Formula & Space group & System & experiment & Method & V/N [Å³/atom] \\
\hline
Sc4IrCuAl2 & R-3m & +0.5% biaxial strain in the (0001) plane & - & GGA-PBE & 18 \\
orthorhombic tantalum pentoxide & Cmmm & - & Ta2O5 (Pmmm): volume = 12.73 Å³/atom (diffraction) & GGA-PBEsol & 14 \\